DFT results

Task: estimate the BLYP result for neutral O in an interstitial position (O_i) in CdSeTe5Zn5 (space group P3m1) (48 atoms per supercell, pure elements as reference) (remark: doubtful: it includes the strain energy of another functional's geometry).
Answer: formation energy -0.17 eV

Task: estimate the rev-vdW-DF2 result for BaSSe (space group Cmcm).
Answer: formation energy per atom -1.48 eV atom⁻¹

Task: estimate the r2SCAN result for a neutral O vacancy (VO) (site 4 of 12) in Al5CdGa5O16 (space group Cm) (27-atom supercell).
Answer: mean outward relaxation of the nearest neighbours around the defect -0.079 Å and maximum displacement of a host atom from its unrelaxed position 0.108 Å

Q: What does PBEsol give for Zr replacing Sc (ZrSc) in IrRh6Sc (space group Fm-3m) (1 out of 4)?
A: The substitutional energy is 0.01 eV.

Q: What does PBEsol give for the (110) surface of PbBrI (space group Pnma) (10.0 Å film)?
A: The conduction band minimum below the vacuum level is 3.51 eV.

Q: What does HSE06 give for Hf3In5 (space group Cmmm)?
A: The formation energy per atom is -0.18 eV atom⁻¹.

Task: estimate the LDA result for Ir replacing Rh (IrRh) (next to 12 Rh) in CoRh7 (space group Fm-3m) (1 out of 28) (remark: not the ground state).
Answer: DOS within ~0.4 eV of EF 1.452 states/eV per atom, spin polarisation near the Fermi level 1.65 %, total spin magnetic moment of the cell 9.996 μB and highest spin moment of any atom 1.571 μB

Q: What does optB88-vdW give for GeNb3Ru3Si2 (space group P-62m)?
A: The DOS within ~0.4 eV of EF is 0.725 states/eV per atom.

Task: estimate the r2SCAN+D3(BJ) result for a neutral N vacancy (VN) (site 3 of 5) in C2N5Nb6W (space group P1) (28-atom supercell).
Answer: DOS within ~0.4 eV of EF 0.262 states/eV per atom

Q: What does r2SCAN give for In5P2S3Sb (space group Pmm2)?
A: The onset energy of strong light absorption (abs. coeff. 10/μm) is 2.456 eV, the R(589 nm) is 28.02 %, the RI at 589 nm is 3.217, the optical constant k at λ = 589 nm is 0.306, the RI at 193 nm is 1.514 and the optical constant k at λ = 193 nm is 2.093.

In experiments on undoped N4WZn3 (Pmn21), the band gap is 4.0 eV (powder, diffuse reflectance).
Task: estimate the HSE06 result for P replacing N (PN) (site 3 of 3) in wurtzite-derived N4WZn3 (12.5% P-doped).
Answer: calculated maximum gap around the Fermi energy 2.780 eV and calculated occupied-unoccupied gap 2.780 eV

Q: What does mBEEF give for the (11-20) surface of Al2CaPd4Y (space group P-6m2) (thickness t = 10.8 Å)?
A: The work function is 3.87 eV.

Task: estimate the PBEsol result for FrSnBr3 (space group Pm-3m).
Answer: elastic modulus C44 5.16 GPa and VRH Poisson's ratio 0.312

Experimentally, Rb2MnF5 (P4/mmm) has an ordered moment of 3.3 μB (for Mn, neutron powder diffraction).
Q: What does TM give for Rb2MnF5 (space group P4/mmm) (remark: not the ground state)?
A: The highest spin moment of any atom is 3.666 μB.

Q: What does optB88-vdW give for Zr substituting for Hf (site 1 of 2) in Hf2TiN3 (space group P21/m) (12.5% Zr)?
A: The DOS within ~0.4 eV of EF is 0.365 states/eV per atom.

Q: What does HSE06 give for the (001) surface of Cs2H2Pd (space group Pnnm) (thickness t = 8.1 Å)?
A: The calculated band gap is 2.12 eV.

Q: What does HSE06 give for the (11-20) surface of KSe2V (space group P6_3/mmc) (thickness t = 3.5 Å) (remark: doubtful: the cells may differ in a second way, such as a distortion that only some of them made, so their differences needn't come from the stated change)?
A: The calculated band gap is 1.63 eV.

Q: What does PBEsol give for BaP2SrZn (space group Cmc2_1)?
A: The B0 is 49 GPa.

Task: estimate the MACE-MPA-0 (machine-learned potential) result for Al4C4SiV7 (space group P-3m1) (middle pair).
Answer: E_int of the pair (< 0 for attraction) 0.051 eV

Task: estimate the r2SCAN result for a neutral Fe antisite on the Ru site (FeRu) (site 3 of 3) in FeRu5Sc6 (space group Immm) (24 atoms per supercell, pure elements as reference) (remark: doubtful).
Answer: formation energy 1.01 eV

Q: What does MACE-MPA-0 (machine-learned potential) give for a neutral Sn vacancy (VSn) in AuPd8Sn6 (space group R-3) (30 atoms per supercell, pure elements as reference)?
A: The formation energy is 2.03 eV.

Q: What does PBEsol give for the (10-10) surface of C14 Be2Re (thickness t = 11.3 Å)?
A: The surface energy σ is 3.96 J/m².

Task: estimate the PBEsol result for a neutral Pt vacancy (VPt) in AlPt2Y (space group R-3m) (32-atom supercell).
Answer: DOS within ~0.4 eV of EF 0.472 states/eV per atom

Task: estimate the PBEsol result for Cd replacing Ag (CdAg) in AgC2N2Na (space group R-3m) (1 out of 4) (remark: doubtful).
Answer: total spin magnetic moment of the cell 0.408 μB and highest spin moment of any atom 0.010 μB